rhombohedral YTlSSe (R3m, No. 160) / r²SCAN / hole effective mass (harmonic mean over directions) 0.327 m0
Fe13Co3 (P4/mmm) / AM05 (remark: doubtful: it includes the strain energy of another functional's geometry) / ΔHf -0.01 eV per atom
monoclinic Ru2CuAl6 (C2/m, No. 12) / PET-OMAD-S (machine-learned potential) / ΔHf -0.45 eV per atom
orthorhombic SnHgSeTe (Pmm2, No. 25), uniaxial strain ε = +4.5% along [010] / PBE+D3(BJ) (remark: doubtful) / E(ε) − E(0) 13.41 meV per atom
tetragonal HBr (I4mm, No. 107) / r2SCAN+D3(BJ) (remark: doubtful) / volume per atom 23.6 Å³ per atom [measured: HBr (Cmc21): volume 23.36 Å³/atom (diffraction)]
O3-type NaCrS2 (R-3m, No. 166) / PW91 / largest single-site spin moment (m_max) 2.761 μ_B [measured: ordered moment 3 μB (O3-type layered, rhombohedral, for Cr, quoted experimental value)]
BiSbSe3, sheet, isotropic in-plane strain of +2% / GGA-PBEsol / average nearest-neighbor distance 2.862 Å / thickness between the outermost atoms 6.772 Å / shortest Se nearest-neighbour distance 2.807 Å / d_max from Se to its first coordination shell 3.060 Å
A15 Mo3Ga / LDA / volume per atom 14.5 Å³ per atom [measured: volume 15.05 Å³/atom (35 K, diffraction)]
orthorhombic TiSiO4 (Cmmm, No. 65), +1% biaxial strain parallel to (001), zero out-of-plane strain / rigid-ion Morse (force field) / lowest optical-branch frequency at the BZ center (negative for an imaginary mode) -39.52 cm^-1
monoclinic HfPdSe4 (P2/m, No. 10), (100)-plane biaxial strain: +3% / r²SCAN (remark: doubtful) / density of electronic states g(E) within roughly 0.2 eV on either side of the Fermi level 0.187 states/eV per atom
trigonal Al2BN3 (P3m1, No. 156) / r²SCAN / effective mass of electrons 0.65 m0
orthorhombic LiAgGeO3 (Pmm2, No. 25), uniaxial strain ε = +1% along [001] / HSE06@PBE / computed Eg (direct) 2.523 eV